Computed values

Calculations on BaAgCuBi₂ in P4/nmm, tetragonal with HSE12 yield a density of states within about 0.2 eV of the Fermi level of 0.272 states/eV per atom.
With r2SCAN+rVV10, we obtain for TiMoWO₉ in P4mm, tetragonal (remark: doubtful: it includes the strain energy of another functional's geometry) a formation energy of -2.1 eV/atom.
Calculations on Zn₆STe₅ in C2/m, monoclinic with PBEsol yield a mean distance from the Zn site to its 6 nearest neighbours of 2.803 Å.
With PBEsol, we obtain for VCo in Pm-3m (-1.5% uniaxial strain along [111]) a density of states within about 0.2 eV of the Fermi level of 1.075 states/eV per atom, a mean Fermi velocity of 2.616 10⁵ m/s, a spin polarisation near the Fermi level of 66.90 %, a largest spin moment on one atom of 1.178 μB, a magnetocrystalline anisotropy (positive for an easy axis) of 0.000 meV/atom and a magnetocrystalline anisotropy per volume (positive for an easy axis) of 0.005 MJ/m³.
Calculations on IrO2 in Pa-3 with r2SCAN yield a bulk modulus of 327 GPa.
Calculations on GaBN₂ in Aem2, orthorhombic with HSEsol yield a theoretical band gap of 3.8 eV.
Calculations on Cs₂CrClBr₅ in I4mm, tetragonal (antiferromagnetic order between adjacent (001) planes) with PBEsol yield a volume of 32 Å³/atom.
With PBEsol, we obtain for B2PSb in Pmc21 (remark: doubtful: the gap is so narrow that the bands may be inverted) a mean electron effective mass of 0.28 m_e.
With HSE06, we obtain for In₂Ga₂PSb₃ in R-3m, rhombohedral (remark: doubtful) a density of states within about 0.2 eV of the Fermi level of 0.405 states/eV per atom.
Calculations on Pd7Al in I4/mmm with LDA yield a density of states within about 0.2 eV of the Fermi level of 1.149 states/eV per atom.
With r2SCAN, we obtain for chalcopyrite AgInTe₂ (at 4 GPa) a volume of 31 Å³/atom. Experiment gives AgInTe2 (I-42d) at ambient pressure a volume of 33.02 Å³/atom (diffraction).
Calculations on Pd₂CuSn in Pmmm, orthorhombic with r2SCAN yield a reflectance at 589 nm of 63.08 %, a refractive index at 589 nm of 2.386, an extinction coefficient at 589 nm of 3.793, a refractive index at 193 nm of 1.410 and an extinction coefficient at 193 nm of 1.808.
With mBEEF, we obtain for Lu₃NbO₇ in Pnma, orthorhombic (remark: doubtful: it includes the strain energy of another functional's geometry) a formation energy of -3.6 eV/atom.
With PBEsol, we obtain for Re₅Ga in Cmmm, orthorhombic (remark: without LO-TO splitting) a highest zone-center phonon frequency of 212 cm-1.
Calculations on MgZnO₂ in Pmmn, orthorhombic with r2SCAN yield a volume of 10 Å³/atom.
Calculations on LaPdGaSi in Cmcm, orthorhombic with PBEsol+DMFT yield a largest lasting moment of a d shell in the paramagnet of 0.029 μB, a largest instantaneous moment of a d shell of 0.794 μB and a mass enhancement of the quasiparticles of 1.005.